DFT results

Crystal & Space group & Case & Method & Remark & Volume [Å³ per atom] & lab value \\
\hline
wurtzite BeS & - & ε$_{biax}$ = +2% in the (0001) plane & PBEsol & - & 14.6 & - \\
CrMoPt$_8$ & #83 & - & PET-OMat-S (machine-learned potential) & - & 15.2 & - \\
Nb$_2$Ir$_3$Pt$_3$ & #69 & - & AM05 & - & 15.0 & - \\
HfTi$_2$FeOs$_2$Al$_6$ & #44 & - & HISS & - & 14.2 & - \\
TaV$_2$C$_2$ & #166 & - & SevenNet-0 (machine-learned potential) & - & 11.3 & - \\
Sc$_2$ZnO$_4$ & #160 & - & rigid-ion Morse (force field) & - & 12.4 & - \\
2H-VS$_2$ & - & - & rVV10 & - & 17.9 & - \\
Y$_3$NiAl$_3$Ge$_2$ & #189 & - & PBEsol & - & 18.8 & volume 19.31 Å³/atom (diffraction) \\
Pt2Se3Te & P3m1 & - & rVV10 & - & 22.9 & - \\
VSe & #194 & uniaxial strain ∥ [0001]: -2% & MACE-MPA-0 (machine-learned potential) & not the ground state & 17.9 & unstrained VSe (P63/mmc): volume 16.59 Å³/atom (diffraction) \\
TaNbCo3Cu & R3m & - & vdW-DF2 & - & 13.8 & - \\
rock-salt AlN & - & ε$_{biax}$ = +1.2% in the (001) plane & PET-OMat-S (machine-learned potential) & - & 8.5 & unstrained AlN (P63mc): volume 10.43 Å³/atom (diffraction) \\
NaFeS$_3$ & #148 & - & WC & - & 18.8 & - \\
V2Ir3 & Immm & at 12 GPa & PBEsol & - & 13.1 & - \\
HfVGa & Imma & - & PET-MAD-S 1.6 (machine-learned potential) & - & 16.6 & - \\
CdSb$_2$ & #98 & ε$_{biax}$ = +1.5% in the (110) plane & MACE-MPA-0 (machine-learned potential) & - & 34.4 & - \\